Q: What does DFT (PBE) give for Cu4Br3Cl (space group P-43m)?
A: The volume is 22.6 Å³/atom.

Q: What does DFT (PBE) give for coloradoite (HgTe)?
A: The volume is 36.7 Å³/atom.
In the lab, it shows a volume of 33.50 Å³/atom (diffraction).

Q: What does WC give for LiPGeO₄ (space group I-4)?
A: The volume is 13.5 Å³/atom.

Q: What does DFT (PBEsol) give for ScAlN2 (space group R-3m)?
A: The volume is 9.7 Å³/atom.